Simulation summary

According to r2SCAN+U, Na3Fe5O9 (C2/c) has a calculated band gap of 2.63 eV.
In the lab, PrLuSe3 (Cmcm) shows a band gap of 1.56 eV (powder, diffuse reflectance). At the GW (G₀W₀@r2SCAN) level, PrLuSe3 (Cmcm) (start: r²SCAN) (remark: 4f levels left out) shows a calculated band gap of 1.58 eV.
According to HSE06, CaCO3 (P-1) has a calculated band gap of 6.82 eV.
According to r2SCAN+rVV10, Sc3SnN (Pm-3m) has a calculated band gap of 0.00 eV.
At the HSE06 level, Rb2CdSnTe4 (I-42m) shows a calculated band gap of 1.59 eV.
According to HSEsol, SnGe26Te27 (Fm-3m) has a calculated band gap of 0.31 eV.
When ZnInGaO4 (R-3m) is measured, the band gap is 3.5 eV (single crystal). At the HSE06 level, ZnInGaO4 (P21/m) shows a calculated band gap of 2.86 eV.
According to HSE06, ordered ZnTe0.2S0.8 (I-4m2) has a calculated band gap of 2.07 eV.
According to HSE06, Ba2CaMgAl2F14 (C2/c) has a calculated band gap of 9.75 eV.
At the GGA-PBEsol level, La3IrGe2 (Pnma) shows a calculated band gap of 0.00 eV.
At the r²SCAN level, Ba2La2Se5 (Cmcm) shows a calculated band gap of 1.86 eV.
According to LDA, ZrGe2O6 (P-31m) has a calculated band gap of 3.56 eV.